DFT results

Ag3AsO3 (space group R3c), +2% biaxial strain in the (0001) plane | r2SCAN | calculated lowest direct bandgap 2.431 eV
magnesium fluoride (space group P-3m1, No. 164) | HSE06@PBE | calculated lowest direct bandgap 9.009 eV [measured: MgF2 (P42/mnm): band gap = 12.0 eV]
Al5GaAs6 (space group Pmm2, No. 25) | PBEsol | calculated lowest direct bandgap 1.316 eV
YAlO3 (space group R-3c) | rSCAN | calculated lowest direct bandgap 5.682 eV
monoclinic AlGaO3 | PBEsol | calculated lowest direct bandgap 3.307 eV [measured: AlGaO3 (alloy, R-3c): band gap = 6.45 eV (film, XPS energy-loss onset)]
Be3Cd3S5Se (space group P3m1, No. 156), +2% [0001] uniaxial strain | HSE06@PBE | calculated lowest direct bandgap 2.374 eV
KTaS3 (space group R3m), at 6 GPa | PBE0 | calculated lowest direct bandgap 2.724 eV
TaGaBa2O6 (space group P4/mmm, No. 123), (100) plane strained biaxially by +2.4% | HSE06@PBE | calculated lowest direct bandgap 3.645 eV
GeSiO4 (space group P-6m2), at 2 GPa | PBE0 | calculated lowest direct bandgap 7.142 eV
SiGe (space group R3m, No. 160), +2.4% biaxial strain in (0001), no Poisson relaxation | PBE (remark: doubtful: the gap is so narrow that the bands may be crossed or inverted) | calculated lowest direct bandgap 0.461 eV
rocksalt sodium bromide, (001) plane strained biaxially by +1.2% | HSE06@PBE | calculated lowest direct bandgap 5.108 eV [measured: unstrained NaBr (Fm-3m): band gap = 7.7 eV (single crystal)]
BeK4PAs (space group R3m, No. 160) | PBE+D3(BJ) | calculated lowest direct bandgap 0.774 eV
M'-type yttrium tantalate | PBEsol | calculated lowest direct bandgap 4.369 eV [measured: YTaO4 (C2/c): band gap = 5.0 eV (transmittance)]
MgPbZnS3 (space group P3m1), on the lattice of MgCdZnS3 | HSE03 | calculated lowest direct bandgap 2.038 eV
cadmium sulfide (space group P63/mmc, No. 194), (11-20) plane strained biaxially by +3% | PBEsol+D3 | calculated lowest direct bandgap 0.463 eV [measured: unstrained CdS (greenockite, P63mc): band gap = 2.4 eV]
NaNO2 (space group Imm2), -1.2% biaxial strain in the (100) plane | LDA | calculated lowest direct bandgap 2.522 eV [measured: unstrained NaNO2 (Imm2): optical gap = 3.22 eV (77 K, optical absorption onset)]
La3Cs3Si2I4 (space group Cc, No. 9), (001) plane strained biaxially by +1% | r2SCAN | calculated lowest direct bandgap 0.791 eV
aluminum arsenide | PBEsol0 | calculated lowest direct bandgap 3.186 eV [measured: smallest direct gap = 3.0 eV (298 K)]
Al2Ga3P5 (space group R3m, No. 160) | HSE03 | calculated lowest direct bandgap 2.449 eV
Sn3Si5 (space group Cmm2), +1% uniaxial strain along [100] | HSE06 | calculated lowest direct bandgap 0.386 eV
MoSSe (space group Cm), +1.5% biaxial strain in the (100) plane, other dimensions held | vdW-DF2 | calculated lowest direct bandgap 1.073 eV
strontium zirconate (space group Pm-3m, No. 221), in the unit cell of SrTiO3 | GW (G0W0 from LDA) | calculated lowest direct bandgap 5.508 eV
In4P3As (space group Cm), +1% biaxial strain in the (001) plane | rSCAN | calculated lowest direct bandgap 0.688 eV
Sc3GaO6 (space group R3, No. 146), (0001) plane strained biaxially by +0.5% | HSE06 | calculated lowest direct bandgap 6.239 eV
LiAuClI (space group Pmm2) | GW (G0W0 from PBE) | calculated lowest direct bandgap 2.425 eV
LaYSc2O6 (space group P-3m1) | PBEsol0 | calculated lowest direct bandgap 5.691 eV
lanthanum oxide (space group P-4m2, No. 115) | HSE06 | calculated lowest direct bandgap 3.600 eV [measured: La2O3 (C-form, Ia-3): optical gap = 5.6 eV (film, onset of strong absorption, UV absorption edge)]
Al4Ga3P2As5 (space group Cm, No. 8) | r²SCAN+rVV10 | calculated lowest direct bandgap 2.056 eV
YKS2 (space group R-3m, No. 166), +0.5% [11-20] uniaxial strain | r2SCAN | calculated lowest direct bandgap 3.469 eV
HgCa3O4 (space group P4/mmm, No. 123) | PBE | calculated lowest direct bandgap 1.150 eV
rhombohedral graphite (carbon) (space group R-3m, No. 166), initialized in form 1 of R-3m | rev-vdW-DF2 (remark: doubtful: the gap is so narrow that the bands may be crossed or inverted) | calculated lowest direct bandgap 0.032 eV [measured: C (diamond, Fd-3m): smallest direct gap = 7.3 eV (298 K)]
anatase HfO2 (space group I41/amd), -3% biaxial strain in the (001) plane | LDA | calculated lowest direct bandgap 4.845 eV [measured: unstrained HfO2 (monoclinic, P21/c): smallest direct gap = 5.61 eV (powder, 300 K, diffuse reflectance)]